PBE run on VFe6Co5 (space group No. 65) (remark: doubtful) finished: magnetic moment = 1.91 Bohr magnetons per atom
SevenNet-l3i5 (machine-learned potential) run on Co3Pt2Cu3 (space group No. 99), (001)-plane biaxial strain: -3% finished: energy relative to the unstrained structure = 16.37 meV/atom, mean in-plane normal stress in the tension-positive convention = -7.180 GPa
PBEsol run on zinc-blende AlP (space group F-43m) finished: shear modulus (VRH average) = 46.00 GPa, E_VRH = 117.3 GPa, C11 = 128.4 GPa, C12 = 66.18 GPa, C44 = 59.81 GPa
PBEsol run on wurtzite BN, uniaxial strain ε = +2% along [0001] (remark: without LO-TO splitting) finished: highest optical phonon frequency at Γ = 1102 cm-1; vs measured: unstrained BN (hexagonal, P63/mmc): highest zone-centre phonon = 1370 cm⁻¹ (Lorentz oscillator parameters from literature infrared data)
PBEsol run on MgMnTe2 (space group No. 160) (remark: not the ground state; doubtful) finished: electron band mass = 3.10 m_0
SevenNet-l3i5 (machine-learned potential) run on HfSiC2 (space group No. 156) finished: C44 = 25.81 GPa, ν (Hill average) = 0.358, longitudinal sound speed in the polycrystalline material = 5.725 km s⁻¹, polycrystalline shear wave velocity = 2.693 km s⁻¹, elastic Debye temperature θD = 381.0 K
PBE+U run on Mg2GeCrO5 (space group No. 129) finished: largest local spin magnetic moment μ_spin = 3.710 μ_B
r2SCAN+D4 run on In3Sb2As (space group I-4m2) (remark: doubtful) finished: C44 = 29.51 GPa, ν (Hill average) = 0.302, Vickers hardness (empirical model) = 3.349 GPa, longitudinal sound speed in the polycrystalline material = 3.726 km s⁻¹, polycrystalline shear wave velocity = 1.984 km s⁻¹, elastic Debye temperature θD = 206.7 K
SevenNet-l3i5 (machine-learned potential) run on HFeO2 (space group Cmcm), started as C2/m finished: energy relative to the Pnma phase = 19.81 meV/atom
SevenNet-0 (machine-learned potential) run on W3GeSi5 (space group No. 42), pressurized to 5 GPa finished: mean atomic volume = 13.6 A^3/atom
PBE run on NbVZn6 (space group No. 123), (001)-plane biaxial strain: -1.5% finished: electronic DOS in a window of about ±0.2 eV centered on the Fermi energy = 0.434 states/eV per atom, energy relative to the unstrained structure = 4.226 meV/atom, mean in-plane normal stress in the tension-positive convention = -3.002 GPa
PBEsol run on ordered BaZr0.5Ti0.5O3 (space group No. 225), uniaxial strain ε = +1% along [001] finished: crystal density = 6.213 g/cm³, mean NN distance = 2.174 Å, d_min(Ti–first shell) = 1.977 Å, longest Ti bond length in the first coordination shell = 2.007 Å, average strain perpendicular to the loading direction = -0.229 %
LAK run on Pd2BiAs (space group No. 187) (remark: doubtful: it relaxed to a cell whose proportions differ from the given one's by over 8%) finished: mean atomic volume = 21.8 A^3/atom
r2SCAN run on MoTaTe4 (space group No. 187) finished: electronic DOS in a window of about ±0.2 eV centered on the Fermi energy = 0.489 states/eV per atom
r2SCAN run on ZrTiS4 (space group R-3m) finished: crystal density = 4.092 g/cm³, mean NN distance = 2.498 Å, a = 4.651 Å, unit-cell edge length c = 17.37 Å, average distance from the S site to its first coordination shell = 2.840 Å
LDA run on TlGaS2, sheet (remark: doubtful) finished: IP = 6.66 eV
PBE run on Si3C (space group P-4m2) finished: electronic DOS in a window of about ±0.2 eV centered on the Fermi energy = 0.121 states/eV per atom, shear modulus (VRH average) = 79.76 GPa, E_VRH = 196.6 GPa, C11 = 190.8 GPa, C12 = 81.12 GPa, C13 = 81.65 GPa
PBEsol run on TaNb3N4 (space group R-3m), at 1.5 GPa finished: a = 3.086 Å, unit-cell edge length c = 30.43 Å, crystal density = 10.24 g/cm³, mean NN distance = 2.179 Å, d_min(Ta–first shell) = 2.165 Å, longest Ta bond length in the first coordination shell = 2.165 Å
LDA run on YGa3N4 (space group No. 12) finished: theoretical Eg (direct) = 1.045 eV
PET-MAD-S 1.6 (machine-learned potential) run on rock-salt LiCl (space group No. 225), uniaxial strain ε = +1% along [111] finished: mean atomic volume = 16.9 A^3/atom; vs measured: unstrained LiCl (Fm-3m): volume = 17.00 Å³/atom (diffraction)
LDA run on PdWTe4 (space group No. 164) finished: electronic DOS in a window of about ±0.2 eV centered on the Fermi energy = 0.559 states/eV per atom
MACE-MPA-0 (machine-learned potential) run on TiSi4C5 (space group No. 160), (11-20)-plane biaxial strain: -1.2% finished: mean atomic volume = 10.9 A^3/atom
PBEsol run on rock-salt GeSe (space group No. 225) finished: crystal density = 5.870 g/cm³, mean NN distance = 2.778 Å, a = 5.556 Å, ⟨dNN⟩ (Ge site, 6-fold coordination) = 2.778 Å; vs measured: a = 5.73 Å (high-temperature cubic B1); GeSe (Pnma): density = 5.6 g/cm³
PET-MAD-S 1.6 (machine-learned potential) run on fluorite-type NiSi2, uniaxial strain ε = -1.5% along [001] finished: mean atomic volume = 12.8 A^3/atom; vs measured: unstrained NiSi2 (Fm-3m): volume = 13.17 Å³/atom (diffraction)